Calculated properties

At the HSE level, LaNiGa5 (space group #123) (remark: without LO-TO splitting) shows a highest optical phonon frequency at Γ of 220 cm-1.

According to GGA-PBEsol, InAl2P2Sb (space group #8) (-1.2% uniaxial strain along [100]) (remark: without LO-TO splitting) has a highest optical phonon frequency at Γ of 438 cm-1.

At the GGA-PBEsol level, Au3GaBi2 (space group #139) (remark: without LO-TO splitting) shows a highest optical phonon frequency at Γ of 201 cm-1.

According to PET-OMAD-S (machine-learned potential), chalcopyrite MgSiP2 (space group I-42d) (remark: without LO-TO splitting) has a highest optical phonon frequency at Γ of 477 cm-1.

At the HSE level, barium nitride hydride (space group #164) (remark: without LO-TO splitting) shows a highest optical phonon frequency at Γ of 685 cm-1.

According to GGA-PBEsol, Sc6O (space group #162) (at 1 GPa) (remark: without LO-TO splitting) has a highest optical phonon frequency at Γ of 385 cm-1.

According to GGA-PBEsol, Ag8SF6 (space group #148) (+0.5% biaxial strain in the (10-10) plane) (remark: without LO-TO splitting) has a highest optical phonon frequency at Γ of 368 cm-1.

According to MACE-MPA-0 (machine-learned potential), quaternary Heusler MnCoNiSn (+1% biaxial strain in the (001) plane) (remark: without LO-TO splitting) has a highest optical phonon frequency at Γ of 202 cm-1.

Measurements on MgSiO3 (R-3) at ambient pressure find a highest zone-centre phonon of 802 cm⁻¹ (powder, 293 K, Raman spectroscopy). According to HSE, high-pressure clinoenstatite (magnesium metasilicate) (at 8 GPa) (remark: without LO-TO splitting) has a highest optical phonon frequency at Γ of 1116 cm-1.

At the SevenNet-0 (machine-learned potential) level, SrMg3SnN4 (space group #8) (+1.5% biaxial strain in the (001) plane) (remark: without LO-TO splitting) shows a highest optical phonon frequency at Γ of 623 cm-1.

At the r²SCAN level, Rb2CdF2Br2 (space group #139) (remark: without LO-TO splitting) shows a highest optical phonon frequency at Γ of 266 cm-1.

According to PET-OMAD-S (machine-learned potential), MgGe2S2Se (space group #139) (remark: without LO-TO splitting) has a highest optical phonon frequency at Γ of 228 cm-1.

According to PET-OMAD-S (machine-learned potential), BaN2 (space group I4/mmm) (remark: without LO-TO splitting) has a highest optical phonon frequency at Γ of 1581 cm-1.

According to GGA-PBEsol, Mn2CdGe (space group I4mm) (remark: without LO-TO splitting) has a highest optical phonon frequency at Γ of 380 cm-1.

According to PET-OMAD-S+D3(BJ) (machine-learned potential), InGa7Se6S2 (space group P3m1) (at 0.5 GPa) (remark: without LO-TO splitting) has a highest optical phonon frequency at Γ of 330 cm-1.

According to PET-OMAD-S (machine-learned potential), BaSn2S3 (space group #139) (remark: without LO-TO splitting) has a highest optical phonon frequency at Γ of 223 cm-1.

When BeSe (F-43m) is measured, the highest zone-centre phonon is 501 cm⁻¹ (film, Raman scattering). At the LDA level, zinc-blende beryllium selenide (remark: without LO-TO splitting) shows a highest optical phonon frequency at Γ of 522 cm-1.

According to PET-MAD-S 1.6 (machine-learned potential), FrKCl2 (space group #166) (remark: without LO-TO splitting) has a highest optical phonon frequency at Γ of 129 cm-1.

At the GGA-PBEsol level, Pd4Ni (space group #139) (+1% uniaxial strain along [110]) (remark: without LO-TO splitting) shows a highest optical phonon frequency at Γ of 246 cm-1.

Experimentally, Si0.5Ge0.5 (diamond-type random alloy, Fd-3m) has a highest zone-centre phonon of 490 cm⁻¹ (film, 300 K, Raman scattering). According to r²SCAN, zinc-blende Si0.5Ge0.5 (+2.4% shear strain between [001] and [110]) (remark: without LO-TO splitting) has a highest optical phonon frequency at Γ of 420 cm-1.

At the GGA-PBEsol level, rubidium hexaiodotellurate (space group #225) (on the lattice of Cs2TeI6) (remark: without LO-TO splitting) shows a highest optical phonon frequency at Γ of 162 cm-1.

According to r²SCAN, Ti3Au (space group P4/mmm) (+2% biaxial strain in the (001) plane) (remark: without LO-TO splitting) has a highest optical phonon frequency at Γ of 290 cm-1.

According to r²SCAN, In2Ga2AlAs5 (space group I-4m2) (+1.6% biaxial strain in the (001) plane, other dimensions held) (remark: without LO-TO splitting) has a highest optical phonon frequency at Γ of 353 cm-1.

Experiment gives Se (trigonal, P3121) at ambient pressure a highest zone-centre phonon of 233 cm⁻¹ (vibrational spectroscopy). According to HSE06+D3, rhombohedral selenium (space group #148) (at 2 GPa) (remark: without LO-TO splitting) has a highest optical phonon frequency at Γ of 261 cm-1.